{"formula": "Se", "sg": "C2/m, No. 12", "xc": "GGA-PBE", "volume [Å³ per atom]": 23.1, "observed": "Se (P21/c): volume 29.81 Å³/atom (299 K, diffraction)"}
{"formula": "WTiCN", "sg": "R3m, No. 160", "xc": "AM05", "volume [Å³ per atom]": 9.8}
{"formula": "ordered In0.75Ga0.25Te", "sg": "I422, No. 97", "case": "+1.5% biaxial strain in the (001) plane", "xc": "PET-MAD-S 1.6 (machine-learned potential)", "volume [Å³ per atom]": 32.9}
{"formula": "In5GaAs6", "sg": "Pm", "case": "+1.5% biaxial strain in the (010) plane", "xc": "PET-OMAD-S (machine-learned potential)", "volume [Å³ per atom]": 27.9}
{"formula": "Mg3CuO4", "sg": "P2/m, No. 10", "xc": "SevenNet-0 (machine-learned potential)", "volume [Å³ per atom]": 9.6}
{"formula": "LiAgTa2O6", "sg": "R3, No. 146", "case": "-0.5% biaxial strain in the (0001) plane", "xc": "MACE-MPA-0 (machine-learned potential)", "volume [Å³ per atom]": 11.8}
{"formula": "TiSiO4", "sg": "Cmmm, No. 65", "case": "+1% biaxial strain in the (001) plane", "xc": "MACE-MPA-0+D3(BJ) (machine-learned potential)", "volume [Å³ per atom]": 9.2}
{"formula": "Cu4SnP10", "sg": "R3m, No. 160", "xc": "LDA", "volume [Å³ per atom]": 17.1}
{"formula": "TaCoW2", "sg": "F-43m, No. 216", "xc": "GGA-PBEsol", "remark": "not the ground state", "volume [Å³ per atom]": 14.9}
{"formula": "ordered Sc0.75In0.25N", "sg": "R-3m, No. 166", "xc": "SevenNet-l3i5 (machine-learned potential)", "volume [Å³ per atom]": 11.9}
{"formula": "Y2CuGa8", "sg": "P4/mmm, No. 123", "xc": "r²SCAN", "volume [Å³ per atom]": 18.3}
{"formula": "Mg2PdZn", "sg": "P4/mmm", "case": "-0.5% uniaxial strain along [001]", "xc": "GGA-PBEsol", "volume [Å³ per atom]": 16.3}
{"formula": "Bi2O2Se", "sg": "I4/mmm, No. 139", "xc": "LDA", "volume [Å³ per atom]": 18.1, "observed": "volume 18.49 Å³/atom (diffraction)"}
{"formula": "ReIrCu2As6", "sg": "R-3", "case": "at 4 GPa", "xc": "revPBE", "volume [Å³ per atom]": 17.5}
{"formula": "ordered In0.5Ga0.5N", "sg": "P3m1, No. 156", "xc": "GFN1-xTB (tight binding)", "volume [Å³ per atom]": 15.0}
{"formula": "Rh", "sg": "Fm-3m, No. 225", "case": "at 3 GPa", "xc": "GFN1-xTB (tight binding)", "volume [Å³ per atom]": 14.0, "observed": "Rh (Fm-3m) at ambient pressure: volume 13.75 Å³/atom (diffraction)"}
{"formula": "Zr3SiO8", "sg": "P2/m, No. 10", "xc": "rigid-ion Morse (force field)", "volume [Å³ per atom]": 11.7}
{"formula": "Li2TaNbO6", "sg": "C2/m", "xc": "GGA-PBEsol", "volume [Å³ per atom]": 11.9}
{"formula": "Mg2ZnO3", "sg": "P-3m1, No. 164", "xc": "AM05+U", "volume [Å³ per atom]": 9.3}
{"formula": "Pt3Pb2TeS", "sg": "R3m", "case": "-1.5% biaxial strain in the (0001) plane", "xc": "GGA-PBE", "volume [Å³ per atom]": 23.5}
{"formula": "Pb2ZrNbO6", "sg": "P4mm", "case": "+2.4% biaxial strain in the (001) plane", "xc": "GGA-PBEsol", "volume [Å³ per atom]": 14.2}
{"formula": "tetragonal SnO", "case": "-1.6% biaxial strain in the (001) plane", "xc": "LDA", "volume [Å³ per atom]": 16.3, "observed": "unstrained SnO (P4/nmm): volume 17.48 Å³/atom (diffraction)"}
{"formula": "LiSc2Ga2", "sg": "P4/mbm, No. 127", "case": "+1.2% biaxial strain in the (100) plane", "xc": "GGA-PBE", "volume [Å³ per atom]": 19.7}
{"formula": "ordered Ta0.375Nb0.625N", "sg": "P3m1, No. 156", "case": "-1.6% biaxial strain in the (0001) plane", "xc": "MACE-MPA-0 (machine-learned potential)", "volume [Å³ per atom]": 10.7}